{"compound": "orthorhombic tridymite (SiO2)", "space_group": "C2221, #20", "method": "HSE", "volume [Å³ per atom]": 15, "experiment": "volume = 15.08 Å³/atom (diffraction)"}
{"compound": "MgB2GeN4", "space_group": "I-42m", "system": "-2.4% uniaxial strain along [100]", "method": "evGW0@r2SCAN", "calculated band gap [eV]": 4.4}
{"compound": "AlGa3In3Sb7", "space_group": "R3m, #160", "method": "GGA-PBEsol", "remark": "without LO-TO splitting", "highest zone-center phonon frequency [cm⁻¹]": 311}
{"compound": "Bi2Ca3Sr2O2", "space_group": "P-4m2, #115", "method": "mBEEF", "calculated band gap [eV]": 1.0}